Simulation summary

PBEsol gives Zn$_2$SeTe [P3m1, no. 156] an elastic Debye temperature θ$_D$ of 242.7 K.

r²SCAN gives SnAlCuMn [P4mm, no. 99] ((001) in-plane biaxial strain of +3.6%) a density of states within about 0.4 eV of the Fermi energy of 0.422 states/eV per atom and a largest atomic spin magnetic moment of 3.150 μB.

LDA gives Al$_2$Mn$_3$La$_3$C$_2$ [P$\bar{4}$m2, no. 115] (remark: doubtful: it includes the strain energy of another functional's geometry) a ΔE$_f$ of 0.30 eV/atom.

PBEsol gives ZrLi$_8$O$_6$ [R$\bar{3}$, no. 148] (under +3.6% shear between [11$\bar{2}$0] and [1$\bar{1}$00]) an average nearest-neighbour interatomic distance of 1.925 Å, a smallest first-neighbour distance of lithium of 1.859 Å and a maximum distance from Li to its first-shell neighbors of 2.646 Å.

PBE gives ZrHf$_3$O$_8$ [P$\bar{4}$m2, no. 115] a calculated E$_g$^dir of 4.478 eV.

MACE-MPA-0 (machine-learned potential) predicts that Fe7Mo [Im-3m] has a ΔE$_f$ of 0.07 eV/atom.

PBE+D3(BJ) predicts that PtZrS$_4$ [P2/m, no. 10] ((100) plane strained biaxially by +1.6%, remaining dimensions unchanged) (remark: without LO-TO splitting) has a highest optical phonon frequency at Γ of 332 1/cm.

optB88-vdW predicts that AlGa$_4$N$_5$ [R3m, no. 160] has a reciprocal of the direction-averaged inverse hole effective mass of 0.409 m₀.

rigid-ion Morse (force field) gives TiSi$_2$O$_6$ [C2, no. 5] (-1.2% axial strain in the [010] direction) an atomic volume of 14.2 Å³ per atom.

When Hf (P63/mmc) is measured, a = 3.19 Å (experimental value quoted from Kittel and Donohue) and the density is 13.29 g/cm³ (hcp, 298 K). PBEsol gives hcp Hf [P63/mmc] an a of 3.157 Å, a unit cell dimension c of 4.989 Å, a mass per unit volume of 13.77 g/cm3, an average nearest-neighbour interatomic distance of 3.089 Å, a smallest first-neighbour distance of hafnium of 3.089 Å and a maximum distance from Hf to its first-shell neighbors of 3.157 Å.

PET-OMAD-S (machine-learned potential) predicts that SnSiO4 [P21/c] (+2.4% biaxial strain in the (001) plane) has an atomic volume of 10.2 Å³ per atom.

PBEsol gives Nb$_3$HfO$_8$ [Cmmm, no. 65] (+0.8% axial strain in the [100] direction) a density of states within about 0.4 eV of the Fermi energy of 0.535 states/eV per atom, a strain energy of 0.706 meV atom⁻¹ and a longitudinal stress in uniaxial tension (+) or compression (−) of 2.974 GPa.